Calculated properties

AlInMgTe4 (No. 82)
functional: DFT-HSE06
theoretical smallest valence-to-conduction band separation at the same k-point: 2.39 eV

Cd2HgTl2Te4 (No. 15)
functional: r2SCAN+rVV10
volume: 32.4 Å^3/atom

BaMnCO3F2 (No. 176)
functional: r2SCAN+rVV10
modulus of elasticity in shear: 36 GPa
Young's modulus: 94 GPa

V2Fe4ZnSn (P4/mmm)
functional: DFT-r2SCAN
net magnetic moment μ: 0.87 μB/atom

Zn2SrP2 (No. 164)
functional: G0W0 with the Wannier-Mott model (from r2SCAN)
remark: with the Wannier-Mott model standing in for that equation, estimated for the indirect exciton, with the direct one at 1.85 eV
theoretical optical gap E_opt from G_0W_0 plus the Bethe-Salpeter equation: 1.65 eV
experiment: optical gap = 1.7 eV (an indirect gap, at an unstated temperature, from a diffuse-reflectance Tauc plot, on a powder)

Hg2Ag2RaS4 (No. 140)
functional: r2SCAN+rVV10
crystallographic density D_x: 6.22 g/cc
cohesive energy of the solid: 3.07 eV atom⁻¹

In2ZrI6 (P4/mnc)
functional: r2SCAN+rVV10
net magnetic moment μ: 0.00 μB/atom

ordered Rb0.5K1.5O (No. 132)
functional: DFT-r2SCAN
volume: 22.6 Å^3/atom

InPtNa2 (No. 216)
functional: DFT-r2SCAN
net magnetic moment μ: 0.00 μB/atom

PdCoCl4 (No. 10)
functional: r2SCAN+rVV10
formation energy: -0.81 eV atom⁻¹

TlYS2 (R-3m)
functional: r2SCANh
formation energy: -1.76 eV atom⁻¹

BiAgTe2 (No. 164)
functional: r2SCAN+rVV10
crystallographic density D_x: 8.06 g/cc
formation energy ΔE_cp relative to the most competing phases: 29 meV per atom
cohesive energy of the solid: 2.85 eV atom⁻¹
experiment: BiAgTe2 (phase not stated): density = 8.14 g/cm³ (X-ray density)

jervisite (ScNaSi2O6)
functional: DFT-r2SCAN
crystallographic density D_x: 3.21 g/cc
formation energy ΔE_cp relative to the most competing phases: -32 meV per atom
cohesive energy of the solid: 6.31 eV atom⁻¹

AsF3 (No. 62)
functional: PBE+D3
formation energy: -2.12 eV atom⁻¹

RbYS2 (R3m)
functional: DFT-HSE06
theoretical smallest valence-to-conduction band separation at the same k-point: 4.13 eV
crystallographic density D_x: 3.60 g/cc
formation energy ΔE_cp relative to the most competing phases: 21 meV per atom

Cs3Ag2O4 (Cmcm)
functional: r2SCAN+rVV10
formation energy: -0.95 eV atom⁻¹

face-centered cubic Nd, NSP calculation
functional: DFT-PBE
formation energy: 0.01 eV atom⁻¹

AuCoO2 (No. 194)
functional: r2SCAN+U
theoretical smallest valence-to-conduction band separation at the same k-point: 1.56 eV

MnNiF6 (No. 163)
functional: r2SCAN+U
crystallographic density D_x: 4.28 g/cc
formation energy ΔE_cp relative to the most competing phases: 8 meV per atom

alpha-ZrNCl (Pmmn)
functional: r2SCAN+rVV10
crystallographic density D_x: 3.96 g/cc
formation energy ΔE_cp relative to the most competing phases: 59 meV per atom
cohesive energy of the solid: 6.16 eV atom⁻¹

antiperovskite Ni3FeN
functional: DFT-PBE
crystallographic density D_x: 7.69 g/cc
formation energy ΔE_cp relative to the most competing phases: 200 meV per atom
cohesive energy of the solid: 4.76 eV atom⁻¹
density of states at the Fermi level: 1.45 per eV per atom

CoTiH4 (No. 123)
functional: DFT-r2SCAN
volume: 6.1 Å^3/atom

ReNbTaB (No. 38)
functional: DFT-r2SCAN
crystallographic density D_x: 14.15 g/cc
formation energy ΔE_cp relative to the most competing phases: 49 meV per atom
cohesive energy of the solid: 7.66 eV atom⁻¹
density of states at the Fermi level: 0.25 per eV per atom

AlPt5Cr2 (No. 123)
functional: DFT-PBE
highest magnetic moment on any atom: 3.24 μ_B
μ_0M: 0.69 T
modulus of the electron spin polarization P(E_F): 79 %
lowest energy among non-FM spin configurations, referenced to FM: 35 meV per magnetic atom